Simulation summary

## cubic Pt$_{3}$Cd$_{7}$ [Im-3m], on the lattice of Pt3In7
DFT-r2SCAN results
electronic density of states near the Fermi level (within about 0.4 eV): 0.370 states/eV per atom

## trigonal HfWVC$_{3}$ [P-3m1], P-3m1 order with 0% unlike pairs
r2SCAN+SOC results
electronic density of states near the Fermi level (within about 0.4 eV): 0.416 states/eV per atom

## Sr3FeTeO7 [I4mm]
DFT-PBE results
remark: doubtful
electronic density of states near the Fermi level (within about 0.4 eV): 0.204 states/eV per atom
spin polarisation in the vicinity of the Fermi level: -39.17 %

## daubréelite (iron chromium sulfide), at 8 GPa
DFT-PBE results
electronic density of states near the Fermi level (within about 0.4 eV): 0.487 states/eV per atom
spin polarisation in the vicinity of the Fermi level: 75.70 %
highest spin moment of any atom: 2.734 Bohr magnetons
measured: FeCr2S4 (Fd-3m): ordered moment 3.69 μB (for Fe, at 4 K, by neutron diffraction, on a powder)

## trigonal Ti$_{3}$W$_{3}$Al$_{2}$C$_{4}$ [P3m1]
r2SCAN+SOC results
electronic density of states near the Fermi level (within about 0.4 eV): 0.374 states/eV per atom

## FeSe [Cmme], +2.4% biaxial strain in the (001) plane
rev-vdW-DF2 results
electronic density of states near the Fermi level (within about 0.4 eV): 0.647 states/eV per atom
highest spin moment of any atom: 1.534 Bohr magnetons
E$_{strained}$ − E$_{unstrained}$: 6.212 meV atom⁻¹
average in-plane stress (σ$_{xx}$ + σ$_{yy}$)/2 (tensile > 0): 2.196 GPa

## cubic BaPtAs [P2$_{1}$3]
DFT-PBE results
electronic density of states near the Fermi level (within about 0.4 eV): 0.422 states/eV per atom

## Zr5AgSb3 [P63/mcm], -1.6% uniaxial strain along [11-20]
DFT-PBE results
electronic density of states near the Fermi level (within about 0.4 eV): 0.655 states/eV per atom
E$_{strained}$ − E$_{unstrained}$: 3.169 meV atom⁻¹
tension-positive uniaxial stress: -2.930 GPa

## tetragonal Li$_{2}$VSe$_{2}$ [P-4m2], P-4m2 order with 33% unlike pairs
DFT-PBE results
electronic density of states near the Fermi level (within about 0.4 eV): 0.421 states/eV per atom
spin polarisation in the vicinity of the Fermi level: 94.37 %
highest spin moment of any atom: 2.398 Bohr magnetons

## monoclinic In$_{6}$NSb$_{5}$ [Pm]
DFT-PBEsol results
electronic density of states near the Fermi level (within about 0.4 eV): 0.212 states/eV per atom

## hexagonal Ge$_{5}$C [P-62m], +2% biaxial strain in the (0001) plane
DFT (LDA) results
electronic density of states near the Fermi level (within about 0.4 eV): 0.100 states/eV per atom

## MgCuO2 [P4mm]
rev-vdW-DF2 results
remark: doubtful
electronic density of states near the Fermi level (within about 0.4 eV): 0.333 states/eV per atom

## Sn2V4C3Ge3 [P3m1]
DFT (LDA) results
electronic density of states near the Fermi level (within about 0.4 eV): 0.809 states/eV per atom
spin polarisation in the vicinity of the Fermi level: 6.20 %
highest spin moment of any atom: 1.595 Bohr magnetons

## δ-molybdenum mononitride [P6$_{3}$mc]
DFT-PBEsol results
electronic density of states near the Fermi level (within about 0.4 eV): 0.402 states/eV per atom
relative energy E$_{rel}$ vs. the WC-type polymorph: -99.46 meV atom⁻¹

## hexagonal Pt$_{3}$In$_{2}$ [P6$_{3}$/mmc], -2.25% uniaxial strain along [0001]
DFT (LDA) results
electronic density of states near the Fermi level (within about 0.4 eV): 0.199 states/eV per atom

## orthorhombic Li$_{4}$Pd$_{3}$AuPb$_{4}$ [C222]
DFT-r2SCAN results
electronic density of states near the Fermi level (within about 0.4 eV): 0.303 states/eV per atom

## orthorhombic B$_{2}$NSb [Amm2], on the lattice of B2NAs
r2SCAN+D3(BJ) results
electronic density of states near the Fermi level (within about 0.4 eV): 0.174 states/eV per atom

## monoclinic WRu$_{3}$O$_{8}$ [P2/m], +4.5% biaxial strain in the (001) plane
WC results
remark: doubtful: the average over energy may be far from the value at the Fermi level itself, and can even change the other way
electronic density of states near the Fermi level (within about 0.4 eV): 0.656 states/eV per atom

## trigonal MoC (molybdenum monocarbide) [P3m1], +3% biaxial strain in the (0001) plane
DFT-PBE results
remark: doubtful: the average over energy may be far from the value at the Fermi level itself, and can even change the other way
electronic density of states near the Fermi level (within about 0.4 eV): 0.445 states/eV per atom

## Nb3WO8 [C2/m]
DFT-PBEsol results
electronic density of states near the Fermi level (within about 0.4 eV): 0.445 states/eV per atom
Hill-averaged shear modulus G$_{H}$: 111.8 GPa
aggregate Young's modulus Y (VRH): 294.4 GPa
isotropic Poisson ratio (VRH): 0.316
polycrystalline longitudinal sound velocity: 7.642 km s⁻¹
polycrystalline shear wave velocity: 3.962 km s⁻¹

## orthorhombic RuCo$_{2}$NiSi$_{8}$ [Cmmm], at 7.5 GPa
DFT-PBEsol results
electronic density of states near the Fermi level (within about 0.4 eV): 0.306 states/eV per atom

## PdAu [Imm2]
SCAN results
remark: doubtful: the average over energy may be far from the value at the Fermi level itself, and can even change the other way
electronic density of states near the Fermi level (within about 0.4 eV): 0.698 states/eV per atom

## orthorhombic Ti$_{2}$Ni$_{2}$GeSi [Pmn2$_{1}$]
DFT-PBE results
remark: doubtful: the average over energy may be far from the value at the Fermi level itself, and can even change the other way
electronic density of states near the Fermi level (within about 0.4 eV): 0.508 states/eV per atom

## TiAl3C3 [P63/mmc]
optB88-vdW results
electronic density of states near the Fermi level (within about 0.4 eV): 0.234 states/eV per atom

## monoclinic Hf$_{5}$SnN$_{6}$ [C2/m]
DFT (LDA) results
electronic density of states near the Fermi level (within about 0.4 eV): 0.273 states/eV per atom

## trigonal Ni$_{2}$HgSe$_{3}$ [P-3m1]
DFT-PBE results
electronic density of states near the Fermi level (within about 0.4 eV): 0.299 states/eV per atom

## CsCl-type TiZn, started as Pmma
DFT-PBE results
electronic density of states near the Fermi level (within about 0.4 eV): 0.761 states/eV per atom
Hill-averaged shear modulus G$_{H}$: 50.97 GPa
aggregate Young's modulus Y (VRH): 133.2 GPa
elastic stiffness constant C$_{11}$: 138.9 GPa
elastic stiffness constant C$_{12}$: 103.0 GPa
elastic stiffness constant C$_{44}$: 99.33 GPa

## monoclinic Ge$_{2}$GaSb$_{3}$Te$_{4}$Se$_{4}$ [Cm]
DFT-PBEsol results
electronic density of states near the Fermi level (within about 0.4 eV): 0.314 states/eV per atom

## rhombohedral Ti$_{2}$TaNbCo$_{8}$ [R3m], at 2.5 GPa
DFT-PBEsol results
electronic density of states near the Fermi level (within about 0.4 eV): 1.394 states/eV per atom

## tetragonal TiRuO$_{4}$ [P-42$_{1}$m], +0.5% biaxial strain in the (100) plane
DFT-PBEsol results
electronic density of states near the Fermi level (within about 0.4 eV): 0.499 states/eV per atom
E$_{strained}$ − E$_{unstrained}$: 0.343 meV atom⁻¹
average in-plane stress (σ$_{xx}$ + σ$_{yy}$)/2 (tensile > 0): 1.135 GPa

## V2S3Se [P-6m2], -1.5% biaxial strain in the (0001) plane
r2SCAN+rVV10 results
electronic density of states near the Fermi level (within about 0.4 eV): 0.306 states/eV per atom
spin polarisation in the vicinity of the Fermi level: -24.42 %
highest spin moment of any atom: 0.979 Bohr magnetons

## monoclinic Re$_{3}$SnS$_{6}$Se$_{2}$ [Pm]
PBE+D3(BJ) results
electronic density of states near the Fermi level (within about 0.4 eV): 0.307 states/eV per atom